First-principles data

## (111)-oriented vacancy-ordered double perovskite Cs2HfCl6 surface, thickness t = 17.9 Å
optB88-vdW results
VBM depth below vacuum: 7.02 eV

## Mo2SSe3 in P3m1, neutral Mo vacancy (next to 6 Se), 24-atom cell, from the pure elements
PBE+D3(BJ) results
formation energy E_f: 5.19 eV

## (100)-oriented SnSi2Ge3 surface in I-4m2, film thickness: 8.1 Å, termination: H
r2SCAN meta-GGA results
slab thickness between the outermost non-H nuclei: 6.217 Å
minimum pair distance r_min (H atoms omitted): 2.382 Å

## YInAl2N4 in R3m
DFT (PBEsol) results
volume: 10.9 Å^3/atom

## WTiO4 in I-4m2
DFT (PBEsol) results
volume: 10.8 Å^3/atom

## Zn2CdHg3S3Te3 in Cm
r2SCANh results
computed band gap: 0.41 eV

## (100)-oriented AgCuAs2S2 surface in Pmn21, thickness t = 5.7 Å
PET-OMat-S (machine-learned potential) results
surface energy γ: 0.27 J/m²

## (100)-oriented In3GaTe2Se2 surface in C2, thickness t = 8.1 Å
HSE06 hybrid DFT results
remark: doubtful: the cells may differ in a second way, such as a distortion that only some of them made, so their differences needn't come from the stated change
computed smallest valence-to-conduction band gap at the same k-point: 1.482 eV

## NaLi3Cu4O4 in Imm2
r2SCAN meta-GGA results
conduction-band effective mass: 0.65 mₑ

## (10-10)-oriented Hf3CN2 surface in P-3m1, thickness t = 11.0 Å
DFT (PBE) results
vacuum work function: 3.80 eV

## Ba3HfTi2O9 in Pmm2
r2SCAN meta-GGA results
a-axis length: 4.061 Å
cell length b: 12.07 Å
cell parameter along the c axis: 4.131 Å

## GeSi5 in P-1, neutral vacant Si site (Va_Si) (site 5 of 5), 24-atom host supercell
DFT (PBE) results
remark: doubtful: the cell, or its vacuum, may be too small for this result
computed maximum gap around the Fermi energy: 0.392 eV
computed energy separation between the highest filled and lowest empty states: 0.392 eV

## (001)-oriented Co5Pt surface in P2/m, thickness t = 18.4 Å
DFT (PBEsol) results
surface energy γ: 2.70 J/m²

## BiSbSe2Te in R3m
HSE06@PBE results
computed band gap: 0.70 eV
experiment: BiSbSe2Te (alloy, R-3m): band gap 0.16 eV (300 K, onset of infrared transmittance)

## CeFeSi in P4/nmm, (100) surface, 4.0 Å film
DFT (PBEsol) results
computed smallest valence-to-conduction band gap at the same k-point: 0.191 eV

## γ-TeO2 in P212121, (010) surface, 5.1 Å film
DFT (PBE) results
computed band gap: 3.07 eV
experiment: bulk TeO2 (α, P41212): optical gap 3.75 eV

## (11-20)-oriented ordered In0.25Al0.75N surface in P3m1, thickness t = 4.8 Å
r2SCAN meta-GGA results
electron affinity: 3.90 eV

## Ga4TeSeS2 in P3m1
PET-OMat-S+D3(BJ) (machine-learned potential) results
volume: 24.1 Å^3/atom

## β-GaS in P63/mmc, 2D sheet, thickness of 2 layers
revPBE+D3(BJ) results
VBM depth below vacuum: 5.85 eV
experiment: GaS (P63/mmc): ionisation energy 6.5 eV

## tetragonal WSi2, neutral vacant W site (Va_W), 27-atom host supercell
DFT (PBE) results
DOS within ~0.4 eV of E_F: 0.174 states/eV per atom

## ZnSnI5Br, 2D sheet
HSE06@PBE results
remark: doubtful
electron affinity: 4.94 eV

## (001)-oriented YSc4N5 surface in I4/m, thickness t = 4.6 Å
DFT (PBE) results
VBM depth below vacuum: 3.19 eV

## TiSnS3Se in P3m1, neutral vacant Ti site (Va_Ti), 24-atom cell, μ_i = μ_i(pure element)
vdW-DF-cx results
remark: doubtful: it includes the strain energy of another functional's geometry
formation energy E_f: 7.09 eV

## ordered SnS1.5Se0.5 in Pm
HSE06@PBE results
computed band gap: 1.64 eV

## (11-20)-oriented Ge3C surface in R3m, thickness t = 3.7 Å
r2SCAN meta-GGA results
electron affinity: 4.18 eV

## diamond cubic Si in Fd-3m, (110) surface, 7.7 Å film, hydrogen-capped
HSE06@PBE results
VBM depth below vacuum: 5.12 eV

## TaWS2Se2 in P3m1, neutral W on the Ta site (W_Ta), 24-atom cell, μ_i = μ_i(pure element)
DFT (PBE) results
remark: doubtful: it includes the strain energy of another functional's geometry
formation energy E_f: 0.65 eV

## ScAl3Ga4S12 in R3
PET-OMat-S (machine-learned potential) results
elastic Debye temperature θ_D: 382.8 K

## (11-20)-oriented In2GaAs2Sb surface in P3m1, thickness t = 6.5 Å
DFT (PBE) results
remark: doubtful: it includes the strain energy of another functional's geometry
surface energy γ: 0.36 J/m²

## Ti3IrSi4 in Pm, Bi dopant on a Si site (Bi_Si) (site 4 of 4), 25% Bi doping
DFT-LDA results
DOS within ~0.4 eV of E_F: 0.610 states/eV per atom

## (001)-oriented MoSi2-type Hf2Cu surface, thickness t = 11.2 Å
DFT (PBEsol) results
DOS within ~0.2 eV of E_F: 1.809 states/eV per atom

## TaNbO3 in Cm, neutral vacant O site (Va_O) (next to 1 Nb and 2 Ta), 30-atom cell, μ_i = μ_i(pure element)
SevenNet-0 (machine-learned potential) results
formation energy E_f: 5.84 eV